1. BeLi₂SnS₄ (#82): B1WC calculated band-gap energy 3.61 eV
2. In2GaAlP4 (I-42m): DFT (LDA) calculated band-gap energy 1.46 eV [observed: Al0.25Ga0.25In0.5P (alloy, F-43m): band gap = 2.25 eV (disordered alloy, at direct-indirect crossover composition)]
3. Zn4S3Se (Pmn21): hybrid DFT (HSE06) calculated band-gap energy 3.27 eV
4. PtAgCu₂ (#65): HISS calculated band-gap energy 0.00 eV
5. ordered Mg₀.₂Cd₀.₈Se₀.₂S₀.₈ (#82): hybrid DFT (HSE06) calculated band-gap energy 2.36 eV
6. Cu₂SiS₃ (#44): hybrid DFT (HSE06) calculated band-gap energy 1.21 eV [observed: Cu2SiS3 (phase not stated): band gap = 2.56 eV]
7. vanadium trifluoride (VF₃) (#221): MS1 calculated band-gap energy 0.00 eV
8. GeBi₂STe₃ (#160): HISS+SOC (remark: doubtful: the gap is so narrow that the bands may be crossed or inverted) calculated band-gap energy 0.04 eV
9. MnRh (#51): optB88-vdW calculated band-gap energy 0.00 eV
10. TiBC (P63/mmc), on the lattice of ScBC: PBEsol+DMFT calculated band-gap energy 0.00 eV
11. B2 CoAl (Pm-3m), +3.6% shear strain between [110] and [001]: hybrid DFT (HSE06) calculated band-gap energy 0.00 eV [observed: unstrained CoAl (Pm-3m): band gap = 0 eV (metallic, no gap)]
12. ordered ZrTe₀.₅S₀.₅ (#26): hybrid DFT (HSE06) calculated band-gap energy 0.00 eV
13. BaMg2Ag4 (I4/mmm): HSE12s calculated band-gap energy 0.00 eV
14. yttrium orthochromite (YCrO₃) (#167), keeping the LaCrO₃ lattice: hybrid DFT (HSE06) calculated band-gap energy 3.90 eV
15. SrBe₂PAs (#107): hybrid DFT (HSE06) calculated band-gap energy 1.28 eV
16. MgTe (F-43m), -1% biaxial strain in the (111) plane: DD-r²SCANH calculated band-gap energy 3.95 eV [observed: unstrained MgTe (F-43m): band gap = 3.6 eV]